## Ba2SrAu2Al2O5 (space group P1)
r²SCAN results
phononic thermal conductivity κ_ph parallel to the crystallographic a axis at 300 K from the BTE at the r2SCAN level: 0.88 W m⁻¹ K⁻¹
phonon thermal conductivity along b at 300 K from r²SCAN Boltzmann transport calculations: 0.92 W m⁻¹ K⁻¹
κ_ph ∥ c (300 K, BTE, r2SCAN): 0.92 W m⁻¹ K⁻¹
phonon mean free path at which the normalized cumulative κ_L reaches 0.5 (BTE with r2SCAN, T = 300 K): 4.9 nm
κ_L (avg., isotopically pure, 300 K, r2SCAN-BTE): 0.91 W m⁻¹ K⁻¹
fractional four-phonon contribution to the inverse lifetime of heat-carrying phonons at 300 K from Boltzmann transport theory at the r2SCAN level: 7.0 %

## KNbMo2Si6N12 (space group P6_3/mcm)
r²SCAN results
phononic thermal conductivity κ_ph parallel to the crystallographic a axis at 300 K from the BTE at the r2SCAN level: 79.26 W m⁻¹ K⁻¹
phonon thermal conductivity along b at 300 K from r²SCAN Boltzmann transport calculations: 79.26 W m⁻¹ K⁻¹
κ_ph ∥ c (300 K, BTE, r2SCAN): 0.95 W m⁻¹ K⁻¹
phonon mean free path at which the normalized cumulative κ_L reaches 0.5 (BTE with r2SCAN, T = 300 K): 82.4 nm
κ_L (avg., isotopically pure, 300 K, r2SCAN-BTE): 61.18 W m⁻¹ K⁻¹
fractional four-phonon contribution to the inverse lifetime of heat-carrying phonons at 300 K from Boltzmann transport theory at the r2SCAN level: 4.8 %

## ZnCo2O4 (space group P2/m)
r²SCAN results
phononic thermal conductivity κ_ph parallel to the crystallographic a axis at 300 K from the BTE at the r2SCAN level: 12.24 W m⁻¹ K⁻¹
phonon thermal conductivity along b at 300 K from r²SCAN Boltzmann transport calculations: 16.41 W m⁻¹ K⁻¹
κ_ph ∥ c (300 K, BTE, r2SCAN): 5.19 W m⁻¹ K⁻¹
phonon mean free path at which the normalized cumulative κ_L reaches 0.5 (BTE with r2SCAN, T = 300 K): 8.2 nm
κ_L (avg., isotopically pure, 300 K, r2SCAN-BTE): 11.01 W m⁻¹ K⁻¹
fractional four-phonon contribution to the inverse lifetime of heat-carrying phonons at 300 K from Boltzmann transport theory at the r2SCAN level: 17.7 %

## Si2Te3 (space group C2/c)
r2SCAN+rVV10 results
phononic thermal conductivity κ_ph parallel to the crystallographic a axis at 300 K from the BTE at the r2SCAN level: 0.57 W m⁻¹ K⁻¹
phonon thermal conductivity along b at 300 K from r²SCAN Boltzmann transport calculations: 0.69 W m⁻¹ K⁻¹
κ_ph ∥ c (300 K, BTE, r2SCAN): 6.01 W m⁻¹ K⁻¹
phonon mean free path at which the normalized cumulative κ_L reaches 0.5 (BTE with r2SCAN, T = 300 K): 35.8 nm
κ_L (avg., isotopically pure, 300 K, r2SCAN-BTE): 2.50 W m⁻¹ K⁻¹
fractional four-phonon contribution to the inverse lifetime of heat-carrying phonons at 300 K from Boltzmann transport theory at the r2SCAN level: 16.0 %

## diamond (C)
r²SCAN results
phononic thermal conductivity κ_ph parallel to the crystallographic a axis at 300 K from the BTE at the r2SCAN level: 2320.69 W m⁻¹ K⁻¹
phonon thermal conductivity along b at 300 K from r²SCAN Boltzmann transport calculations: 2320.69 W m⁻¹ K⁻¹
κ_ph ∥ c (300 K, BTE, r2SCAN): 2320.69 W m⁻¹ K⁻¹
phonon mean free path at which the normalized cumulative κ_L reaches 0.5 (BTE with r2SCAN, T = 300 K): 631.6 nm
κ_L (avg., isotopically pure, 300 K, r2SCAN-BTE): 3327.66 W m⁻¹ K⁻¹
fractional four-phonon contribution to the inverse lifetime of heat-carrying phonons at 300 K from Boltzmann transport theory at the r2SCAN level: 1.0 %
experimental value: thermal conductivity 2200 W/(m K) (300 K), thermal conductivity 2000 W/(m K) (diamond, 293 K)

## ordered In0.25Ga0.75Sb (space group P-43m)
r2SCAN+rVV10 results
phononic thermal conductivity κ_ph parallel to the crystallographic a axis at 300 K from the BTE at the r2SCAN level: 17.40 W m⁻¹ K⁻¹
phonon thermal conductivity along b at 300 K from r²SCAN Boltzmann transport calculations: 17.40 W m⁻¹ K⁻¹
κ_ph ∥ c (300 K, BTE, r2SCAN): 17.40 W m⁻¹ K⁻¹
phonon mean free path at which the normalized cumulative κ_L reaches 0.5 (BTE with r2SCAN, T = 300 K): 246.1 nm
κ_L (avg., isotopically pure, 300 K, r2SCAN-BTE): 17.61 W m⁻¹ K⁻¹
fractional four-phonon contribution to the inverse lifetime of heat-carrying phonons at 300 K from Boltzmann transport theory at the r2SCAN level: 19.0 %

## 2H-MoTe2 (space group P63/mmc)
r2SCAN+D4 results
phononic thermal conductivity κ_ph parallel to the crystallographic a axis at 300 K from the BTE at the r2SCAN level: 26.61 W m⁻¹ K⁻¹
phonon thermal conductivity along b at 300 K from r²SCAN Boltzmann transport calculations: 26.61 W m⁻¹ K⁻¹
κ_ph ∥ c (300 K, BTE, r2SCAN): 2.01 W m⁻¹ K⁻¹
fractional four-phonon contribution to the inverse lifetime of heat-carrying phonons at 300 K from Boltzmann transport theory at the r2SCAN level: 2.9 %
phonon mean free path at which the normalized cumulative κ_L reaches 0.5 (BTE with r2SCAN, T = 300 K): 102.4 nm
κ_L (avg., isotopically pure, 300 K, r2SCAN-BTE): 19.66 W m⁻¹ K⁻¹
experimental value: thermal conductivity 19 W/(m K) (single crystal, in the basal plane, 300 K, beam-offset TDTR), thermal conductivity 2.5 W/(m K) (single crystal, along c, 300 K, TDTR)

## Cd4ZnTe5 (space group R3m)
r2SCAN+rVV10 results
phononic thermal conductivity κ_ph parallel to the crystallographic a axis at 300 K from the BTE at the r2SCAN level: 3.79 W m⁻¹ K⁻¹
phonon thermal conductivity along b at 300 K from r²SCAN Boltzmann transport calculations: 3.79 W m⁻¹ K⁻¹
κ_ph ∥ c (300 K, BTE, r2SCAN): 3.57 W m⁻¹ K⁻¹
phonon mean free path at which the normalized cumulative κ_L reaches 0.5 (BTE with r2SCAN, T = 300 K): 95.8 nm
κ_L (avg., isotopically pure, 300 K, r2SCAN-BTE): 3.76 W m⁻¹ K⁻¹
fractional four-phonon contribution to the inverse lifetime of heat-carrying phonons at 300 K from Boltzmann transport theory at the r2SCAN level: 28.8 %